Simulation summary

| crystal | symmetry | system | theory | remark | result | experiment |
|---|---|---|---|---|---|---|
| tetragonal Ba2SrAu | P4/mmm, #123 | lanthanum substituting for barium (La(Ba)), 1 in 16 | DFT-r2SCAN | - | density of electronic states g(E) within roughly 0.4 eV on either side of the Fermi level 0.992 states/eV per atom | - |
| orthorhombic La4RhGa3 | Pmm2, #25 | - | DFT-r2SCAN | - | density of electronic states g(E) within roughly 0.4 eV on either side of the Fermi level 0.882 states/eV per atom | - |
| tetragonal Ti2IrPtCu2Al2 | P-4m2, #115 | lead substituting for aluminum (Pb(Al)), 1 in 8 | DFT-HSE06 | - | density of electronic states g(E) within roughly 0.4 eV on either side of the Fermi level 0.379 states/eV per atom | - |
| tetragonal ZrTiCu2Si4 | P4mm, #99 | neutral silicon interstitial (Si(i)), 32-atom cell | DFT-PBEsol | - | density of electronic states g(E) within roughly 0.4 eV on either side of the Fermi level 0.241 states/eV per atom | - |
| MgYCu | Pbcm | In substituting for Mg, 1 in 8 | DFT-r2SCAN | - | density of electronic states g(E) within roughly 0.4 eV on either side of the Fermi level 0.632 states/eV per atom | - |
| monoclinic NiPt | C2/m, #12 | zinc substituting for nickel (Zn(Ni)) (next to 4 Ni and 8 Pt), 1 in 16 | DFT-PBEsol | doubtful: it relaxed to a cell whose proportions differ from the given one's by over 8% | density of electronic states g(E) within roughly 0.4 eV on either side of the Fermi level 1.444 states/eV per atom; spin polarization near the Fermi level -37.23 %; total magnetization of the cell 13.53 μ_B; largest local spin magnetic moment μ_spin 0.710 μ_B | - |
| tetragonal NbSi7C8 | P-4m2, #115 | neutral niobium vacancy (V(Nb)), 64-atom cell | DFT-r2SCAN | - | density of electronic states g(E) within roughly 0.4 eV on either side of the Fermi level 0.128 states/eV per atom | - |
| Zr2Al3 | Fdd2 | Ti substituting for Zr, 1 in 12 | DFT (LDA) | - | density of electronic states g(E) within roughly 0.4 eV on either side of the Fermi level 0.610 states/eV per atom | - |
| BaRu2BP | I4mm | neutral O interstitial, 25-atom cell | DFT-PBEsol | - | density of electronic states g(E) within roughly 0.4 eV on either side of the Fermi level 0.313 states/eV per atom | - |
| Mg8Sb3AsN2 | Amm2 | - | DFT-PBEsol | - | density of electronic states g(E) within roughly 0.4 eV on either side of the Fermi level 0.394 states/eV per atom; alloy formation enthalpy from the I4/mmm parent compounds Mg4Sb2N and Mg4As2N 10.88 meV/atom | - |
| orthorhombic ZrSb | Cmcm, #63 | neutral antimony vacancy (V(Sb)) (9-fold site), 36-atom cell | DFT (LDA) | - | density of electronic states g(E) within roughly 0.4 eV on either side of the Fermi level 0.679 states/eV per atom | - |
| orthorhombic Ti2WMoSe8 | Imm2, #44 | arsenic substituting for selenium (As(Se)) (site 3 of 4), 1 in 16 | r2SCAN+D3(BJ) | - | density of electronic states g(E) within roughly 0.4 eV on either side of the Fermi level 0.242 states/eV per atom | - |
| monoclinic Ba4Au5Ge3 | Cm, #8 | neutral germanium vacancy (V(Ge)) (next to 3 Au), 36-atom cell | optB88-vdW | - | density of electronic states g(E) within roughly 0.4 eV on either side of the Fermi level 0.423 states/eV per atom | - |
| monoclinic InGa5N4As2 | Cm, #8 | neutral nitrogen vacancy (V(N)) (site 2 of 4), 36-atom cell | mBEEF | - | density of electronic states g(E) within roughly 0.4 eV on either side of the Fermi level 0.115 states/eV per atom | - |
| tetragonal Mg6VFeO8 | P4/mmm, #123 | - | optB86b-vdW | - | density of electronic states g(E) within roughly 0.4 eV on either side of the Fermi level 0.301 states/eV per atom; spin polarization near the Fermi level -14.85 %; largest local spin magnetic moment μ_spin 3.330 μ_B | - |
| D03 Fe3Al | - | - | MS1 | - | density of electronic states g(E) within roughly 0.4 eV on either side of the Fermi level 0.880 states/eV per atom; spin polarization near the Fermi level -52.41 %; largest local spin magnetic moment μ_spin 2.470 μ_B | ordered moment 1.5 μB (for Fe) |